- monoclinic H2KO3PTe [Cm], ε_[010] = +1.2%, uniaxial: r²SCAN unit-cell parameter a 6.656 Å, unit-cell edge length b 6.524 Å, cell length c 6.421 Å, crystal density 3.105 g/cm3, mean nearest-neighbour distance 1.553 Å, minimum distance from H to its nearest neighbors 1.017 Å
- CrVO4-type O4PV, FM spin arrangement: r²SCAN volume per atom 10.8 A^3/atom [experiment: O4PV (Cmcm): volume = 10.65 Å³/atom (diffraction)]
- tetragonal strontium titanium tin oxide Sr2TiSnO6 [P4/mmm]: rVV10 (remark: doubtful: it includes the strain energy of another functional's geometry) ΔHf -2.87 eV/atom
- orthorhombic Cl2Li5PS4 [Amm2], ε_[010] = +1.5%, uniaxial: LDA mh* (harmonic average over directions) 1.305 m_e, energy difference ΔE with respect to the unstrained lattice 0.403 meV/atom, uniaxial stress (+ tensile, − compressive) 0.588 GPa
- tetragonal lead titanium tantalum oxide Pb2TiTaO6 [I4/m], using the Ca2TiTaO6 cell parameters: PBE electronic DOS in a window of about ±0.2 eV centered on the Fermi energy 0.270 states/eV per atom
- orthorhombic hafnium titanium oxide HfTi3O8 [C222], ε_[010] = +2.4%, uniaxial: GFN1-xTB (tight binding) calculated smallest direct gap 1.629 eV
- hcp Ag [P63/mmc]: PBEsol volume per atom 16.7 A^3/atom [experiment: volume = 17.81 Å³/atom (diffraction)]
- NbFeSb [F-43m]: WC bulk modulus K 182 GPa
- rhombohedral indium scandium zinc oxide InScZnO4 [R3m], pressurized to 4 GPa: LDA mh* (harmonic average over directions) 1.842 m_e
- orthorhombic Al-Ti compound Al2Ti [Immm]: r²SCAN electronic DOS in a window of about ±0.2 eV centered on the Fermi energy 0.869 states/eV per atom, avg. Fermi velocity vF 3.460 10⁵ m/s
- PbTi2HfO6 [P4/mmm]: PBEsol crystal density 8.341 g/cm3, mean nearest-neighbour distance 2.067 Å, unit-cell parameter a 5.563 Å, cell length c 3.714 Å, average of the 12 shortest interatomic distances from the Hf site 2.624 Å
- tetragonal Fe-Pt-Ni compound Fe2PtNi [I4/mmm]: SevenNet-0 (machine-learned potential) ΔHf -0.11 eV/atom
- cubic potassium rubidium scandium chloride K2RbScCl6 [Fm-3m]: PET-MAD-S 1.6 (machine-learned potential) volume per atom 33.5 A^3/atom
- cubic Ca3GeSe4 [Pm-3m]: PBEsol volume per atom 24.5 A^3/atom
- tetragonal strontium titanium niobium oxide Sr2TiNbO6 [P4/mmm], (001) biaxial strain, ε = +1%: PBEsol electronic DOS in a window of about ±0.2 eV centered on the Fermi energy 0.200 states/eV per atom, energy difference ΔE with respect to the unstrained lattice 2.898 meV/atom, average in-plane stress (σxx + σyy)/2 (tensile > 0) 3.893 GPa
- copper fluoride CuF2, nanosheet, biaxial strain ε∥ = +2.4%: PBEsol+U CBM depth below vacuum 5.94 eV